DFT results

Crystal; Space group; System; measured; Theory; Remark; Result
Cu2PbS2Te; Imm2; under 1 GPa pressure; -; PBEsol; -; "longest Cu–X distance (X = first-shell neighbor) 2.213 angstrom; volumetric strain -1.551 %"
Ti3Ni4Ge2Si2; Immm; -; -; WC; doubtful: it includes the strain energy of another functional's geometry; formation energy per atom -0.76 eV atom⁻¹
cubic SrVO3; Pm-3m; -; -; LDA; doubtful: the k-mesh, or the interpolation on it, may be too coarse; net magnetization 0.06 μB per atom
Ag8In3Sn; R3m; lattice fixed to that of Cu8In3Sn; -; HSE03; -; electronic DOS in a window of about ±0.4 eV centered on the Fermi energy 0.195 states/eV per atom
V; Im-3m; +2.25% [111] uniaxial strain, lateral dimensions fixed; -; MEAM (force field); -; "energy difference ΔE with respect to the unstrained lattice 4.583 meV atom⁻¹; uniaxial tensile stress (negative in compression) 4.721 GPa"
Cs4PtO4; C2/m; -; -; N12; doubtful: it includes the strain energy of another functional's geometry; formation energy per atom -0.97 eV atom⁻¹
FeCo2Ge; P4/mmm; -; FeCo2Ge (Fm-3m): formation enthalpy = -46 kJ/mol (give or take 0.022, at 298 K, by direct synthesis calorimetry); MACE-MPA-0 (machine-learned potential); -; formation energy per atom -0.12 eV atom⁻¹
GeBi2Te4; R-3m; under biaxial strain of +1% in the (10-10) plane; unstrained GeBi2Te4 (R-3m): band gap = 0.18 eV; HSE06; -; "theoretical Eg (direct) 1.124 eV; harmonic average of the effective mass of holes over crystal directions 0.236 mₑ"
ordered Nb3In0.25Al0.75; Pmmm; -; -; PBEsol; -; mean atomic volume 17.3 A^3/atom
CaUSi4; Cm; -; -; SevenNet-0 (machine-learned potential); not the ground state; mean atomic volume 19.2 A^3/atom
Ca2AgBiS4; P2/m; on the lattice of Ca2AgBiSe4; -; PBEsol; -; bulk modulus 37 GPa
AuCu8; I4/mmm; -; -; HSE06; -; mean atomic volume 12.6 A^3/atom
Ca4Hf3O10; I4/mmm; lattice fixed to that of Sr4Hf3O10; -; MGGAC; -; theoretical Eg (direct) 4.817 eV
L10 FePt; -; under 4 GPa pressure; FePt (P4/mmm) at ambient pressure: net moment = 1.7 μB/atom; WC; -; net magnetization 1.59 μB per atom
SiTe; C2; -; -; HSE06+D3; -; "unit cell dimension a 8.740 angstrom; cell parameter along the b axis 4.069 angstrom; lattice parameter c 7.420 angstrom; mass density 4.156 g/cm^3; average distance from each atom to its closest neighbor 2.450 angstrom; lattice parameter β (conventional cell) 109.5 deg"
SnMg2F6; P-62m; +1% uniaxial strain along [0001], other dimensions held; -; PBE0@PBE; -; theoretical band gap 5.98 eV
NiGaSe2; P-4m2; under 3 GPa pressure; -; PBEsol+DMFT; -; theoretical band gap 0.30 eV
BiNiO3; R3c; -; -; PET-OMAD-S (machine-learned potential); without LO-TO splitting; highest phonon wavenumber at q = 0 (without LO–TO splitting) 546 cm^-1
TaTi2SiC4; P3m1; -; -; AM05; -; electronic DOS in a window of about ±0.2 eV centered on the Fermi energy 0.294 states/eV per atom
PbMgSeTe; P4mm; -; -; r2SCAN; -; theoretical band gap 0.00 eV
MgHgSn2P4; I-4; -; -; MS-PBEl; -; theoretical band gap 0.79 eV
PdAu5Ni4; Cmmm; -; -; HSE06; doubtful; formation energy per atom -0.12 eV atom⁻¹
In5AlP6; C2/m; -; -; r2SCAN; doubtful: this method may have relaxed the cell to another structure than the given one; electronic DOS in a window of about ±0.4 eV centered on the Fermi energy 0.298 states/eV per atom
SnS2; P21/c; -2% biaxial strain in the (100) plane; -; r2SCAN+D3(BJ); -; "energy difference ΔE with respect to the unstrained lattice 3.253 meV atom⁻¹; average in-plane stress (tensile positive) -0.914 GPa"